Calculations on LuInB2O6 (space group R-3) with HSEsol yield a calculated band gap of 5.55 eV.
With MACE-MPA-0 (machine-learned potential), we obtain for TaNbAs4 (space group Cm) (-1.5% uniaxial strain along [001]) a volume of 18.0 Å³ per atom.
With PET-OMat-S (machine-learned potential), we obtain for ScGaAl2N4 (space group P3m1) (-0.5% uniaxial strain along [0001]) a volume of 11.9 Å³ per atom.
Calculations on Ba3Lu4O9 (space group R3) (+1.2% biaxial strain in the (10-10) plane) with DFT (r2SCAN) yield a calculated band gap of 3.91 eV. In experiments on unstrained Ba3Lu4O9 (R3), the band gap is 5.64 eV (powder, diffuse reflectance).
Calculations on Cs2MgGeCl6 (space group Fm-3m) (on the lattice of Cs2CdGeCl6) with optB88-vdW yield a calculated smallest direct gap of 3.454 eV.
With SevenNet-l3i5 (machine-learned potential), we obtain for IrAlO4 (space group Cmmm) a volume of 10.2 Å³ per atom.
With DFT (PBEsol), we obtain for TaNbW4Mo2 (space group P-4m2) a volume of 16.0 Å³ per atom.
With hybrid DFT (HSE06), we obtain for In2Ga2S5Se (space group C2) (-4.5% uniaxial strain along [100]) a calculated band gap of 1.03 eV.
Calculations on CuS (space group P63mc) with r2SCAN+D3(BJ)-ATM yield a volume of 17.0 Å³ per atom. When CuS (P63/mmc) is measured, the volume is 17.01 Å³/atom (diffraction).
With GAM, we obtain for Cs5AgO2Te (space group P4/mmm) (remark: doubtful) a hole mass (harmonic mean over directions) of 1.876 m_e.
Calculations on TlAl3P4 (space group P3m1) with DFT (PBEsol) yield an elastic Debye temperature of 373.5 K.
With PET-OMAD-S (machine-learned potential), we obtain for Mg2GeO4 (space group Imma) a bulk modulus of 152 GPa. Measurements on Mg2GeO4 (olivine, Pnma) find a bulk modulus of 120 GPa (single crystal, 298 K, adiabatic).
With AK13, we obtain for GaVO4 (space group Fd-3m) a mean electron effective mass of 4.29 electron masses.
Calculations on CsHO (space group Cmc21) (-3% biaxial strain in the (001) plane) with evGW0@r2SCAN yield a calculated smallest direct gap of 6.674 eV.
With PET-OMat-S (machine-learned potential), we obtain for KSbTe2 (space group R3m) a shear modulus (Hill average) of 12.22 GPa, a Young's modulus (Hill average) of 31.53 GPa, an elastic constant C11 of 42.35 GPa, an elastic constant C12 of 17.04 GPa, an elastic constant C13 of 17.08 GPa and an elastic constant C33 of 38.81 GPa.
With DFT (PBEsol), we obtain for Ga5Al3P8 (space group P3m1) a bulk modulus of 86 GPa.
With r2SCAN+D3(BJ), we obtain for HfSnS4 (space group C2/m) a formation energy of -1.19 eV per atom.
Calculations on Cu2MgGeTe4 (space group I-4) with DFT (r2SCAN) yield a lowest optical phonon at the zone centre (negative if imaginary) of 53.62 cm⁻¹.
Calculations on Mg4HgSeTe4 (space group I-4) with MACE-MPA-0 (machine-learned potential) yield an elastic constant C44 of 19.06 GPa, a Poisson's ratio (Hill average) of 0.327, a longitudinal speed of sound in a polycrystal of 3.493 km/s, a transverse speed of sound in a polycrystal of 1.769 km/s and an elastic Debye temperature of 183.4 K.
With DFT (r2SCAN), we obtain for PdPt5Cu2 (space group I4/mmm) a density of states within about 0.4 eV of the Fermi level of 1.170 states/eV per atom, a highest zone-centre vibration of the computed cell of 227.2 cm⁻¹ and an energy of mixing from Pt3Cu and Pd3Cu in the P4/mmm structure of -17.70 meV/atom.
With DFT (r2SCAN), we obtain for Sr3SSe2 (space group P-3m1) (at 2 GPa) a calculated smallest direct gap of 3.154 eV.
With DFT (PBEsol), we obtain for Cs2SiH6 (space group Fm-3m) a mean electron effective mass of 0.43 electron masses.
Calculations on FeNi2Te4 (space group C2/m) (at 2.5 GPa) with PET-OMat-S (machine-learned potential) yield a volume of 19.5 Å³ per atom.
Calculations on MgBi2O6 (space group P-31m) with hybrid DFT (HSE06) yield a lowest optical phonon at the zone centre (negative if imaginary) of 57.67 cm⁻¹.